AM05 run on cubic Bi2O7Pb2 (Fd-3m, cubic) finished: calculated bandgap = 0.00 eV
HSE06@PBE run on Ge2STe (R3m), +1.5% biaxial strain in the (10-10) plane, other dimensions held finished: calculated bandgap = 0.56 eV
HSE06@PBE run on hexagonal SeTeW (P-6m2, hexagonal) finished: calculated bandgap = 1.14 eV
BLYP run on triclinic WO3 (tungstia) (P1, triclinic), (001) plane strained biaxially by -1.5% finished: calculated bandgap = 2.57 eV; vs observed: WO3 (P21/c): band gap 2.7 eV (n-type)
LAK run on hexagonal Sb4Si3 (P63/m, hexagonal) finished: calculated bandgap = 0.00 eV
DFT (r2SCAN) run on rock-salt columbium carbide (Fm-3m, cubic), (111) plane strained biaxially by -1.5% finished: calculated bandgap = 0.00 eV; vs observed: unstrained NbC (Fm-3m): band gap 0 eV (a metal, no gap)
DFT-PBE run on tetragonal O6Pb2SnZr (P4/mmm, tetragonal) finished: calculated bandgap = 2.37 eV
revTPSS run on NiAs-type molybdenum mononitride (P63/mmc, hexagonal), +4.5% uniaxial deformation along [11-20], cell otherwise fixed finished: calculated bandgap = 0.00 eV; vs observed: unstrained MoN (P63mc): band gap 0 eV (a metal, no gap)